Simulation summary

Ge4SnSTe4 (R-3m), at 1 GPa | DFT (PBEsol) | average volume per atom 24.8 Å3/atom
HCl (Fm-3m), at 1.5 GPa | DFT-LDA | average volume per atom 10.4 Å3/atom [expt.: HCl (Cmc21) at ambient pressure: volume 19.77 Å³/atom (diffraction)]
Ca₂O₃Ta (No. 71), at 12 GPa | mBEEF | average volume per atom 11.6 Å3/atom
COSe (No. 160) | vdW-DF3-opt1 | average volume per atom 21.6 Å3/atom
AsGa₄NP₂ (No. 156), P3m1 site ordering, fraction of unlike pairs = 10% | PET-OMAD-S (machine-learned potential) | average volume per atom 18.4 Å3/atom
SbSe₂ (No. 12) | PET-OMat-S+D3(BJ) (machine-learned potential) | average volume per atom 27.3 Å3/atom
ordered In₀.₂Ga₀.₈N (No. 8), at 3 GPa | GFN1-xTB (tight binding) | average volume per atom 13.2 Å3/atom
Ca2Rh3Pt (R-3m), at 2.5 GPa | DFT (PBEsol) | average volume per atom 17.3 Å3/atom
Au₂MoO₄ (No. 227) | HSE06 hybrid DFT | average volume per atom 15.2 Å3/atom
carbon diselenide (No. 136), P = 2 GPa, starting from P41212 | PET-MAD-S 1.6+D3(BJ) (machine-learned potential) | average volume per atom 24.9 Å3/atom
Pb₄Se₃SnTe₂ (No. 107), under biaxial strain of -1% in the (001) plane | HSE06 hybrid DFT | average volume per atom 30.7 Å3/atom
ScAu6Bi (P4/mmm) | r2SCAN meta-GGA | average volume per atom 19.6 Å3/atom
PbSe (Cmcm) | r²SCAN+rVV10 | average volume per atom 28.5 Å3/atom [expt.: PbSe (Fm-3m): volume 28.71 Å³/atom (diffraction)]
BeTe (F-43m) | CHGNet 0.3.0+D3(BJ) (machine-learned potential) | average volume per atom 21.7 Å3/atom
O₇Sc₂Ti₂ (No. 227) | MACE-MPA-0 (machine-learned potential) | average volume per atom 10.9 Å3/atom
ordered SnS₁.₂₅Se₀.₅Te₀.₂₅ (No. 156), uniaxially strained by -1.5% along [11-20] | r²SCAN+D3(BJ) | average volume per atom 24.7 Å3/atom
Mo₃S₄Se₄Ti (No. 156) | rVV10 | average volume per atom 20.2 Å3/atom
Ge₄Nb₃Ti₃ (No. 38), under biaxial strain of +2% in the (001) plane | r2SCAN meta-GGA | average volume per atom 16.7 Å3/atom
ordered Cd₀.₅Hg₀.₂₅Zn₀.₂₅S (No. 6), Pm site ordering, fraction of unlike pairs = 62% | Stillinger-Weber (force field) | average volume per atom 23.6 Å3/atom
orthorhombic CuO₂Sr, uniaxially strained by -2% along [010] | HISS | average volume per atom 13.6 Å3/atom
Fe₄IrPdSi₂ (No. 115) | PET-OMat-S (machine-learned potential) | average volume per atom 12.5 Å3/atom
Hf₇N₄Ta (No. 156) | HSE06 hybrid DFT | average volume per atom 15.2 Å3/atom
Sc2InO (R-3m), at 4.5 GPa | r2SCAN meta-GGA | average volume per atom 16.2 Å3/atom
AgCo₈NiPt₂ (No. 10), uniaxially strained by -2% along [010] | DFT (PBEsol) | average volume per atom 11.8 Å3/atom
AlLa₁₂Zn₃ (No. 123) | r2SCAN meta-GGA | average volume per atom 30.5 Å3/atom
carbon ditelluride (No. 136) | r²SCAN+D3(BJ) | average volume per atom 36.5 Å3/atom
AuCd₂InS₄ (No. 121) | r2SCAN meta-GGA | average volume per atom 24.8 Å3/atom
Na2InBO4 (I-4) | HSE06 hybrid DFT | average volume per atom 11.9 Å3/atom
Fe₉Ge (No. 12), treated as non-magnetic | DFT (PBEsol) (remark: doubtful: the cells may differ in a second way, such as a distortion that only some of them made, so their differences needn't come from the stated change) | average volume per atom 10.5 Å3/atom
AuCl₂Li (No. 166) | SevenNet-0 (machine-learned potential) | average volume per atom 25.0 Å3/atom
Sc2Ni3Cu3 (R32) | DFT (PBEsol) | average volume per atom 13.2 Å3/atom
Li₂PbS₂Se₂Sn (No. 111), P2 site ordering, fraction of unlike pairs = 67% | r2SCAN meta-GGA | average volume per atom 24.0 Å3/atom